Simulation summary

WTiSe$_{3}$Te, nanosheet, in-plane strain: +1.5%, biaxial by revPBE (remark: doubtful) => work function 5.38 eV
B-niobium(V) oxide, uniaxial strain ∥ [010]: +1% by CHGNet 0.3.0 (machine-learned potential) => average volume per atom 12.9 Å³/atom; vs observed: unstrained Nb2O5 (C2/c): volume = 11.91 Å³/atom (diffraction)
monoclinic ordered MoSe$_{0.25}$Te$_{1.75}$ (Pm), biaxially strained by -0.8% in the (001) plane by rev-vdW-DF2 => a 6.020 Å, cell parameter along the b axis 3.476 Å, c 14.04 Å, density 7.665 g/cm^3, average nearest-neighbor distance 2.680 Å, shortest Se–neighbor distance in the first coordination shell 2.550 Å
hexagonal La2O2S (P-3m1), +2.25% shear strain between [11-20] and [1-100] by PBE => calculated bandgap energy 3.03 eV
InGaMgO4 (R3m), -1.5% biaxial strain in the (0001) plane by PBEsol => a 3.295 Å, c 25.67 Å, density 5.631 g/cm^3, average nearest-neighbor distance 1.978 Å, shortest In–neighbor distance in the first coordination shell 2.181 Å, maximum first-shell bond length around indium 2.200 Å
trigonal Cd$_{6}$S$_{5}$Se (P3m1) by PBE => formation enthalpy -0.65 eV atom⁻¹
θ-aluminum oxide (C2/m), uniaxial strain ∥ [010]: +1.5% by PBEsol => calculated E$_{g}$ (direct) 4.514 eV; vs observed: unstrained Al2O3 (hR10, R-3c): band gap = 8.7 eV (ceramic, >99% purity)
cubic tantalum metal (Ta) (Im$\bar{3}$m) by MACE-MPA-0 (machine-learned potential) => G$_{H}$ 34.27 GPa, modulus of elasticity (Hill average) 97.33 GPa, C11 240.6 GPa, C12 184.0 GPa, C44 38.95 GPa; vs observed: shear modulus = 69.2 GPa (bcc), Young's modulus = 188 GPa (bcc), C11 = 267 GPa (bcc), C12 = 154.46 GPa (cubic, single crystal, 298 K), C44 = 82.55 GPa (cubic, single crystal, 298 K)